DFT results

Crystal, Space group, Case, Theory, Result, experiment
rhombohedral ordered In0.8Ga0.2P0.4Sb0.6, R3m, -, PET-OMat-S (machine-learned potential), formation energy per atom -0.13 eV per atom, -
hexagonal MnRuAs, P-62m, -, SevenNet-0 (machine-learned potential), atomic volume 14.9 Å³ per atom, volume = 14.76 Å³/atom (diffraction)
wurtzite LiF, P6_3mc, biaxially strained by -1% in the (0001) plane, DFT-PBEsol, lowest ω_opt(Γ) (< 0 if imaginary) 137.8 cm⁻¹; average high-frequency dielectric constant 1.907; mean long-wavelength refractive index 1.381; extraordinary minus ordinary refractive index 0.005, "unstrained LiF (Fm-3m): refractive index = 1.445 (single crystal, at 193.5 nm); unstrained LiF (phase not stated): electronic permittivity = 1.92 (square of refractive index, labelled sodium D line)"
monoclinic PtNiGeSi, Pm, -, SCAN, electronic DOS in a window of about ±0.2 eV centered on the Fermi energy 0.346 states/eV per atom, -
GaSe, -, "two-dimensional (2D) nanosheet, uniaxial strain of +1% parallel to the shortest primitive vector, no Poisson relaxation", PW91, conduction band minimum below the vacuum level 4.16 eV, -
monoclinic Ru2PS2Br, P2_1, biaxially strained by +0.75% in the (001) plane, DFT-PBE, calculated bandgap 0.00 eV, -
tetragonal CaPd2P2, I4/mmm, -, DFT (r2SCAN), lowest ω_opt(Γ) (< 0 if imaginary) 66.62 cm⁻¹, -
orthorhombic ordered CuCl0.5I0.5, Pmc2_1, -, DFT-PBE, G_Hill 12.62 GPa; Young's modulus E in the Hill approximation 34.36 GPa, -